Simulation summary

Compound	Space group	Case	experiment	Method	Result
(010)-oriented ordered Mg0.75Zn0.25O surface	C2/m	6.0 Å film	-	DFT (PBE)	CBM depth below vacuum 3.37 eV
InP	P4/nmm	-	InP (F-43m): volume 25.41 Å³/atom (diffraction)	DFT (PBEsol)	volume per atom 21.2 Å^3/atom
GdYBr6	C2	-	-	PBE+D3(BJ)	hole effective mass (harmonic mean over directions) 1.010 m_e; largest local magnetic moment (spin contribution) 6.765 μB
InGa5As6	P31m	-	-	SevenNet-l3i5 (machine-learned potential)	enthalpy of formation -0.32 eV/atom
(001)-oriented O3SnZn surface	C2/m	23.0 Å film	-	DFT (PBE)	γ_surf 0.78 J m⁻²
HfO8TiV2	Pm	-	-	DFT (PBE)	theoretical band gap 0.00 eV
(110)-oriented PtSiZr surface	F-43m	10.7 Å film	-	DFT (PBE)	valence band maximum below the vacuum level 3.83 eV
(0001)-oriented Bi8PdPt3 surface	R-3	7.8 Å film	-	PET-OMat-S (machine-learned potential)	γ_surf 0.60 J m⁻²
Cu3Au-type Au3Pd	-	neutral Au antisite on the Pd site, 32-atom cell	-	DFT (PBE)	mean density of states in a window of roughly ±0.4 eV centred on E_F 0.351 states/eV per atom
(001)-oriented NaCl-type AsSn surface	-	14.3 Å film	-	SevenNet-0 (machine-learned potential)	γ_surf 0.19 J m⁻²
Al2GaInP4	P-4m2	substitutional Bi on the P site (next to 2 Al and 2 Ga), 12.5% Bi	-	DFT (PBE)	a-axis lattice constant 4.048 Å; length of lattice vector c 11.44 Å; average distance from the dopant site to its 4 nearest neighbors 2.663 Å; change in average atomic volume 5.778 %
FeMnV2	P4/mmm	-	-	BLYP	mean density of states in a window of roughly ±0.2 eV centred on E_F 0.940 states/eV per atom; average electron speed at the Fermi level 2.610 10⁵ m/s; spin polarization P close to the Fermi level 44.58 %; largest local magnetic moment (spin contribution) 0.776 μB
MnSb	P63/mmc	-	ordered moment 3.3 μB (powder, for Mn, 293 K, form factor extrapolated to H = 0, neutron diffraction)	DFT (PBE)	mean density of states in a window of roughly ±0.2 eV centred on E_F 0.620 states/eV per atom; average electron speed at the Fermi level 3.681 10⁵ m/s; spin polarization P close to the Fermi level -18.08 %; largest local magnetic moment (spin contribution) 2.999 μB
Pd2PtCo3O6	-	(100) film, about 13 Å thick (on the ordered crystal's own axes)	-	PBE+U	mean density of states in a window of roughly ±0.2 eV centred on E_F 0.349 states/eV per atom
Bi3SbTe6	Cm	2D sheet, 2 layers	-	HSE06@PBE	theoretical minimum direct band gap 0.924 eV
ordered HgS0.5Te0.5	R3m	-	-	SevenNet-0 (machine-learned potential)	enthalpy of formation -0.13 eV/atom